Calculations on Au2As (space group Immm) with PBEsol yield a phonon-limited resistivity at 300 K of 35.1 μΩ cm. With PBEsol, we obtain for Sc4SiGeS2 (space group I-4m2) (at the lattice parameters of Y4SiGeS2) (remark: doubtful) a phonon-limited resistivity at 300 K of 59.6 μΩ cm. Calculations on Nb2C (space group P-31m) (at the lattice parameters of W2C) with PBEsol yield a phonon-limited resistivity at 300 K of 27.5 μΩ cm. When unstrained Nb2C (hcp, P63/mmc) is measured, the resistivity is 65 μΩ cm (298 K). Calculations on SrMg2Sn2 (space group I4/mmm) with PBEsol yield a phonon-limited resistivity at 300 K of 56.4 μΩ cm. With r2SCAN, we obtain for W2Ru5Al (space group Amm2) a phonon-limited resistivity at 300 K of 52.2 μΩ cm. With r2SCAN, we obtain for Ta4ON (space group I-4m2) a phonon-limited resistivity at 300 K of 23.4 μΩ cm. With PBEsol, we obtain for MoWAl (space group I4mm) a phonon-limited resistivity at 300 K of 44.3 μΩ cm. With PBEsol, we obtain for CaRu2SiGe (space group I4mm) a phonon-limited resistivity at 300 K of 25.2 μΩ cm. With r2SCAN, we obtain for Ta3Rh (space group Pm-3n) a phonon-limited resistivity at 300 K of 21.7 μΩ cm. Calculations on NbW2 (space group Cmme) with r2SCAN yield a phonon-limited resistivity at 300 K of 7.9 μΩ cm. With PBEsol, we obtain for RhPd (space group P3m1) a phonon-limited resistivity at 300 K of 12.3 μΩ cm. Calculations on V5TaIr2 (space group P-4m2) with PBEsol yield a phonon-limited resistivity at 300 K of 27.2 μΩ cm. With PBEsol, we obtain for Pd2Ga2Al (space group P-3m1) a phonon-limited resistivity at 300 K of 9.8 μΩ cm. Calculations on Pt2Au (space group I4/mmm) (at the lattice parameters of Pt2Pd) with r2SCAN yield a phonon-limited resistivity at 300 K of 8.4 μΩ cm. Calculations on Ti2TaAlC2 (space group P3m1) with PBEsol yield a phonon-limited resistivity at 300 K of 33.4 μΩ cm. With PBEsol, we obtain for Zr4CdAg (space group P4/mmm) a phonon-limited resistivity at 300 K of 47.8 μΩ cm. Calculations on NbCo2B4 (space group Immm) with PBEsol yield a phonon-limited resistivity at 300 K of 8.1 μΩ cm. Calculations on SrMg2Pt (space group R3m) with PBEsol yield a phonon-limited resistivity at 300 K of 19.8 μΩ cm. Calculations on HfTi3Ga2N2 (space group P3m1) (at the lattice parameters of HfV3Ga2N2) with PBEsol yield a phonon-limited resistivity at 300 K of 19.0 μΩ cm. With r2SCAN, we obtain for Ta2Mo2C3 (space group R3m) a phonon-limited resistivity at 300 K of 51.1 μΩ cm. With r2SCAN, we obtain for rutile-type RuO2 (+1% biaxial strain parallel to (110)) a phonon-limited resistivity at 300 K of 31.8 μΩ cm. As measured, unstrained RuO2 (P42/mnm) has a resistivity of 35.2 μΩ cm (295 K). Calculations on Nb2W (space group I4/mmm) with r2SCAN yield a phonon-limited resistivity at 300 K of 12.0 μΩ cm. With r2SCAN, we obtain for Ca2ScN3 (space group Immm) (remark: doubtful: a missing or small moment may come from starting with too little spin, or none) a phonon-limited resistivity at 300 K of 32.5 μΩ cm. Calculations on Zr6Ga2P (space group P-62m) with r2SCAN yield a phonon-limited resistivity at 300 K of 58.0 μΩ cm. With r2SCAN, we obtain for SrPtMg2Si (space group I4mm) a phonon-limited resistivity at 300 K of 13.2 μΩ cm. Calculations on ScNi6P4 (space group P-6m2) with r2SCAN yield a phonon-limited resistivity at 300 K of 34.7 μΩ cm. With r2SCAN, we obtain for Ta3B2S (space group P63/mmc) a phonon-limited resistivity at 300 K of 22.9 μΩ cm. Calculations on TaZrC2 (space group Pmmn) (at the lattice parameters of TaNbC2) with PBEsol yield a phonon-limited resistivity at 300 K of 13.0 μΩ cm. Calculations on Y4AgIn (space group P4/mmm) with PBEsol yield a phonon-limited resistivity at 300 K of 98.8 μΩ cm. Calculations on AuCuSi (space group F-43m) with PBEsol yield a phonon-limited resistivity at 300 K of 7.7 μΩ cm. Calculations on Ta2W2Ru (space group I4/mmm) with PBEsol yield a phonon-limited resistivity at 300 K of 35.7 μΩ cm. Calculations on LaAg5 (space group F-43m) with PBEsol yield a phonon-limited resistivity at 300 K of 36.4 μΩ cm.